First-principles data

| Compound | Space group | Case | Method | Remark | Result | experiment |
|---|---|---|---|---|---|---|
| Ge2SSe | P2_1/m | - | GLLB-SC | - | hole conductivity effective mass (directional harmonic mean) 0.529 m0 | - |
| HgCdSTe | R3m | at p = 2 GPa | DFT (PBEsol) | - | lattice parameter along the a axis 4.303 Å; cell parameter along the c axis 21.21 Å; ρ_calc 6.923 g/cc; mean nearest-neighbour distance 2.583 Å; minimum distance from S to its nearest neighbors 2.516 Å; d_max from S to its first coordination shell 2.563 Å | - |
| CoFePt3Ni3 | P-4m2 | - | DFT (PBE) | - | electronic density of states near the Fermi level (within about 0.2 eV) 1.153 states/eV per atom; spin polarization near the Fermi level -70.64 %; highest spin magnetic moment among all atomic sites 3.083 μB | - |
| BiNbO4 | Cmmm | - | DFT (PBE) | without LO-TO splitting | top zone-centre optical mode 717 1/cm | BiNbO4 (Pnna): highest zone-centre phonon 894 cm⁻¹ (powder, Raman scattering at room temperature) |
| SnZnSeTe | R3m | - | r2SCAN meta-GGA | doubtful: it includes the strain energy of another functional's geometry | enthalpy of formation -0.37 eV/atom | - |
| YScAlN3 | P3m1 | - | DFT-LDA | - | ρ_calc 5.102 g/cc; mean nearest-neighbour distance 2.194 Å; lattice parameter along the a axis 3.157 Å; cell parameter along the c axis 7.651 Å; average Al-site bond length (6 nearest neighbors) 2.132 Å | - |
| 2H-AgGaO2 | - | - | DFT (PBEsol) | without LO-TO splitting | top zone-centre optical mode 684 1/cm | AgGaO2 (3-layer polytype, R-3m): highest zone-centre phonon 674 cm⁻¹ (powder, Raman) |
| KZn4SbO3 | P-6m2 | - | DFT (PBE) | - | calculated E_g 0.00 eV | - |
| Al4PAs3 | Amm2 | +5.4% shear deformation between [001] and [010] | MACE-MPA-0 (machine-learned potential) | - | E(ε) − E(0) 10.38 meV atom⁻¹; shear stress τ 2.706 GPa | - |
| ScOCl | P4/nmm | - | r2SCAN meta-GGA | - | lowest optical-branch frequency at the BZ center (negative for an imaginary mode) 47.11 1/cm; mean high-frequency relative permittivity 3.917; direction-averaged n(0) 1.979; n_e − n_o -0.268 | - |
| Sb2O2Te | R3m | - | rev-vdW-DF2 | - | atomic volume 20.1 Å³ per atom | - |
| TiCo6Ge3Si3 | P-6m2 | - | DFT (PBEsol) | - | enthalpy of formation -0.54 eV/atom | - |
| TaWS4 | Cm | uniaxial strain ∥ [100]: +1.2% | PBE+D3(BJ) | - | d_max from W to its first coordination shell 2.428 Å; mean ε_trans -0.076 % | - |
| PbSrZrSnO6 | F-43m | - | r2SCAN+rVV10 | - | atomic volume 13.8 Å³ per atom | - |
| Hg2ZnSe3 | I-4m2 | - | PET-OMat-S+D3(BJ) (machine-learned potential) | - | single-crystal elastic constant C44 24.74 GPa; Voigt-Reuss-Hill Poisson ratio ν_VRH 0.355; longitudinal sound speed in the polycrystalline material 3.211 km s⁻¹; speed of sound (shear waves, polycrystal) 1.522 km s⁻¹; Debye temperature (elastic) 169.7 K | - |
| CaZn3O4 | Pmm2 | - | MACE-MPA-0+D3(BJ) (machine-learned potential) | - | atomic volume 13.3 Å³ per atom | - |